{"compound": "C5Cl3MnO5Sn", "space_group": "P21/c", "system": "(001)-plane biaxial strain: +2%", "method": "HSE", "calculated direct gap Eg,dir [eV]": 4.679, "harmonic mean of the directional hole effective masses [m_0]": 6.136}
{"compound": "Ga2BN3", "space_group": "Imm2", "system": "at 2.5 GPa", "method": "GW (G0W0 from HSE06)", "calculated direct gap Eg,dir [eV]": 4.703}
{"compound": "HgCl2", "space_group": "Pnma", "method": "LDA", "calculated direct gap Eg,dir [eV]": 2.713, "expt.": "band gap 4.4 eV"}
{"compound": "NaCaCoH6", "space_group": "F-43m", "system": "constrained to the NaSrCoH6 lattice", "method": "HSE", "calculated direct gap Eg,dir [eV]": 4.420}
{"compound": "Hg2Be2SeTe3", "space_group": "P3m1", "system": "+2.4% biaxial strain in the (10-10) plane, other dimensions held", "method": "HSEsol", "calculated direct gap Eg,dir [eV]": 0.175}
{"compound": "beta-Li3TaO4", "space_group": "C2/c", "system": "[100] axis strained uniaxially by -2%", "method": "BEEF-vdW", "calculated direct gap Eg,dir [eV]": 4.808, "expt.": "unstrained Li3TaO4 (C2/c): smallest direct gap 4.85 eV (diffuse reflectance)"}
{"compound": "BaLa2Nb2O9", "space_group": "I4/mmm", "system": "[100] axis strained uniaxially by +1%", "method": "mBEEF", "calculated direct gap Eg,dir [eV]": 2.295}
{"compound": "B2Al5P7", "space_group": "R3m", "method": "HSE", "calculated direct gap Eg,dir [eV]": 2.052}
{"compound": "K2PdHg2Cl8", "space_group": "C2/m", "system": "(100) plane strained biaxially by +3%, remaining dimensions unchanged", "method": "HSE", "calculated direct gap Eg,dir [eV]": 3.555, "strain energy per atom [meV atom⁻¹]": 2.445, "average in-plane normal stress (+ tensile, − compressive) [GPa]": 0.465}
{"compound": "C14H4S12", "space_group": "P-1", "system": "-1% biaxial strain in the (001) plane", "method": "HSE06+D3(BJ)", "calculated direct gap Eg,dir [eV]": 2.040}
{"compound": "Hf3ZrO8", "space_group": "Pmmm", "method": "LAK", "calculated direct gap Eg,dir [eV]": 4.117}
{"compound": "ε-TeI4", "system": "[001] axis strained uniaxially by +1.5%", "method": "r2SCAN+D3(BJ)", "calculated direct gap Eg,dir [eV]": 1.857}
{"compound": "Rb2AsGeH", "space_group": "P21/m", "system": "constrained to the Rb2AsSnH lattice", "method": "HSE", "calculated direct gap Eg,dir [eV]": 0.430}
{"compound": "GeHf4S7Se3", "space_group": "P3m1", "method": "PBE0", "calculated direct gap Eg,dir [eV]": 2.178}
{"compound": "Cu4Ge2TeSSe4", "space_group": "Cm", "system": "(010)-plane biaxial strain: -2%", "method": "vdW-DF-cx", "remark": "doubtful: the gap is so narrow that the bands may be crossed or inverted", "calculated direct gap Eg,dir [eV]": 0.036}
{"compound": "NaBeSb", "space_group": "P4/nmm", "method": "LDA", "calculated direct gap Eg,dir [eV]": 0.671}
{"compound": "Zn3Hg2S4Te", "space_group": "Imm2", "system": "(001)-plane biaxial strain: +0.8%", "method": "HSE", "calculated direct gap Eg,dir [eV]": 0.893}
{"compound": "ZrS2", "space_group": "P63mc", "method": "HSE12s", "calculated direct gap Eg,dir [eV]": 2.469, "harmonic mean of the directional hole effective masses [m_0]": 0.816}
{"compound": "Cs2PtAs2", "space_group": "Cmcm", "method": "LC-ωPBE", "calculated direct gap Eg,dir [eV]": 6.139}
{"compound": "HfS2", "space_group": "R-3m", "method": "rVV10", "calculated direct gap Eg,dir [eV]": 1.705}
{"compound": "C4H6N4O3Te2", "space_group": "P-1", "method": "TASK", "calculated direct gap Eg,dir [eV]": 3.146}
{"compound": "Cs3H2F", "space_group": "P-3m1", "method": "PBEsol+D3", "calculated direct gap Eg,dir [eV]": 2.726}
{"compound": "PbMg2Cl6", "space_group": "P-31m", "system": "+1.12% shear deformation between [1-100] and [11-20]", "method": "HSE12s", "calculated direct gap Eg,dir [eV]": 5.286, "optical transition energy (median) [eV]": 10.39}
{"compound": "Ba2MgAs2", "space_group": "Cmc21", "method": "r²SCAN", "calculated direct gap Eg,dir [eV]": 1.318}
{"compound": "Ba2ScBiO6", "space_group": "Fm-3m", "method": "GGA-PBEsol", "calculated direct gap Eg,dir [eV]": 1.915}
{"compound": "Cd2HgZnSe4", "space_group": "Pm", "method": "LDA", "remark": "doubtful: the gap is so narrow that the bands may be crossed or inverted", "calculated direct gap Eg,dir [eV]": 0.069}
{"compound": "Rb3NaS2", "space_group": "P-4m2", "system": "constrained to the Cs3NaS2 lattice", "method": "r²SCAN", "calculated direct gap Eg,dir [eV]": 2.109}
{"compound": "Pb3WO6", "space_group": "Fm-3m", "system": "3 GPa", "method": "r2SCAN+rVV10", "calculated direct gap Eg,dir [eV]": 0.522}
{"compound": "RaPtCl6", "space_group": "R-3m", "system": "(0001)-plane biaxial strain: -0.75%", "method": "GGA-PBEsol", "calculated direct gap Eg,dir [eV]": 1.471}
{"compound": "SiF4", "space_group": "I-43m", "system": "2 GPa", "method": "M11", "calculated direct gap Eg,dir [eV]": 16.92}
{"compound": "InYAl2N4", "space_group": "P3m1", "system": "(0001)-plane biaxial strain: +1.5%", "method": "evGW@r2SCAN", "calculated direct gap Eg,dir [eV]": 2.644}
{"compound": "B5PAs2Sb2", "space_group": "I-4m2", "method": "GGA-PBEsol", "calculated direct gap Eg,dir [eV]": 0.479}